Computed values

formula  symmetry  system  theory  remark  result  observed
Pd<sub>3</sub>GeSi<sub>2</sub>  P4/mmm  -  r2SCAN  -  c-axis resistivity scaling figure of merit (ρ<sub>0λ</sub>) 12.50 10⁻¹⁶ Ω m²  -
molybdenum diselenide  R-3m  -  rVV10  -  average volume per atom 21.0 Å³/atom  -
ilmenite-type zinc metasilicate  R-3  at 5 GPa  PET-OMat-S (machine-learned potential)  -  average volume per atom 9.1 Å³/atom  ZnSiO3 (C2/c) at ambient pressure: volume 11.05 Å³/atom (diffraction)
cesium potassium gold chloride (CsK<sub>3</sub>AuCl<sub>3</sub>)  Pm-3m  under biaxial strain of -1.5% in the (111) plane  HSE06  -  calculated direct gap E<sub>g</sub>,dir 4.692 eV  -
Cu3Au-type VIr<sub>3</sub>  -  -  r²SCAN+rVV10  -  average volume per atom 13.7 Å³/atom  volume 13.83 Å³/atom (diffraction)
Y2BiO2  I4/mmm  +4.5% uniaxial strain along [100]  HSE06  -  D(E) averaged from about 0.2 eV below to about 0.2 eV above E<sub>F</sub> 0.117 states/eV per atom; tension-positive uniaxial stress 4.347 GPa  -
Ba2AuAs  Fm-3m  -  DD-r²SCANH  -  calculated band gap 0.99 eV  -
lutetium niobium nitride (LuNbN<sub>2</sub>)  P6<sub>3</sub>/mmc  -  HSE06  -  average electron effective mass 0.31 m₀  -
K2HfCl2I4  C2/m  +1.2% uniaxial strain along [001]  PBEsol  without LO-TO splitting  highest Γ-point phonon frequency 292 cm-1  -
tetragonal barium peroxide  I4/mmm  ε_[110] = -0.75%, uniaxial  PBEsol+D3(BJ)  -  elastic strain energy 0.516 meV per atom; tension-positive uniaxial stress -1.232 GPa  -
indium aluminum nitride (InAl<sub>2</sub>N<sub>3</sub>)  P-3m1  -  PBEsol  -  average volume per atom 9.7 Å³/atom  -
TiGaB  P-6m2  +0.5% biaxial strain in the (0001) plane  LDA  -  average volume per atom 11.7 Å³/atom  -
ordered Sr<sub>0.5</sub>Ca<sub>0.5</sub>S<sub>0.5</sub>Se<sub>0.5</sub>  R3m  -  HSE06  -  calculated direct gap E<sub>g</sub>,dir 3.869 eV  -
magnesium palladium antimonide (Mg<sub>2</sub>Pd<sub>3</sub>Sb)  P-3m1  under biaxial strain of -1.2% in the (0001) plane  r2SCAN  -  lowest Γ-point phonon frequency excluding acoustic modes (imaginary reported as negative) 73.54 cm-1  -
lead silicide (Pb<sub>3</sub>Si<sub>5</sub>)  R3m  -  r2SCAN  -  calculated band gap 0.00 eV  -
Al4P2AsSb  R3m  -1.5% biaxial strain in the (0001) plane  HSE06  -  calculated direct gap E<sub>g</sub>,dir 1.470 eV  -
LaNiAuGa  R3m  -  SevenNet-0 (machine-learned potential)  -  ΔH<sub>f</sub> -0.62 eV atom⁻¹  -
spinel GeSi<sub>2</sub>N<sub>4</sub>  -  at 7.5 GPa  GFN1-xTB (tight binding)  -  calculated band gap 3.57 eV  -
Ca<sub>6</sub>Ge<sub>2</sub>O  Fm-3m  lattice fixed to that of Ca<sub>6</sub>Sn<sub>2</sub>O  r²SCANh  -  calculated band gap 1.02 eV  -
zinc sulfide  R3m  under biaxial strain of +4.5% in the (0001) plane  Stillinger-Weber (force field)  without LO-TO splitting  highest Γ-point phonon frequency 452 cm-1  unstrained ZnS (F-43m): highest zone-centre phonon 278 cm⁻¹ (at 16 K, by Raman scattering)
Cu2CdSiS4  Pmn21  at 7.5 GPa  AM05  -  average volume per atom 17.6 Å³/atom  Cu2CdSiS4 (Pmn21) at ambient pressure: volume 19.24 Å³/atom (diffraction)
indium monotelluride  Fm-3m  +1.5% shear deformation between [001] and [110]  PBEsol  -  D(E) averaged from about 0.2 eV below to about 0.2 eV above E<sub>F</sub> 0.461 states/eV per atom; average v<sub>F</sub> 10.10 10⁵ m/s; elastic strain energy 0.300 meV per atom; shear component of the stress tensor 0.217 GPa  -
tantalum tungsten molybdenum arsenide (TaWMoAs<sub>3</sub>)  R3  lattice fixed to that of TaWMoP<sub>3</sub>  PBEsol+DMFT  -  maximum long-time d-shell magnetic moment in the paramagnetic phase 0.100 Bohr magnetons; largest instantaneous d-electron local moment 1.737 Bohr magnetons; effective mass enhancement 1.054  -
TeO3  R-3c  +3% uniaxial strain along [0001], other dimensions held  M06-SX  -  calculated band gap 2.99 eV  unstrained TeO3 (VF3-type rhombohedral (phase I, beta-TeO3), R-3c): band gap 3.25 eV (powder)
InCdBiBr5Cl  P1  -  r²SCAN+SOC  -  ΔH<sub>f</sub> -0.99 eV atom⁻¹  -
ordered Mg<sub>0.5</sub>Cd<sub>0.5</sub>Te  Pmn2<sub>1</sub>  -  PBEsol  -  ε(0) 9.4  -
SbGa3P2As2  P3m1  at 4 GPa  PBEsol  without LO-TO splitting  highest Γ-point phonon frequency 375 cm-1  -
iron ruthenium silicide (FeRuSi<sub>8</sub>)  Cmmm  -  PBEsol  -  lowest Γ-point phonon frequency excluding acoustic modes (imaginary reported as negative) -72.11 cm-1  -
beryllium cadmium zinc selenide (BeCdZn<sub>2</sub>Se<sub>4</sub>)  Pmm2  -  PBEsol  -  average electron effective mass 0.12 m₀  -
KNa<sub>2</sub>POS<sub>3</sub>  Cm  -  HSE06  -  polycrystalline transverse sound velocity 2.351 km/s; Debye temperature Θ<sub>D</sub> from the average sound velocity 277.1 K  -
Mg-Pd-Ag-Au compound Mg<sub>3</sub>Pd<sub>6</sub>Ag<sub>2</sub>Au  C2/m  under biaxial strain of +0.8% in the (001) plane  PBEsol  -  average volume per atom 15.6 Å³/atom  -
ordered In<sub>0.4</sub>Ga<sub>0.6</sub>Sb  I-4m2  -  PET-MAD-S 1.6+D3(BJ) (machine-learned potential)  without LO-TO splitting  highest Γ-point phonon frequency 220 cm-1  -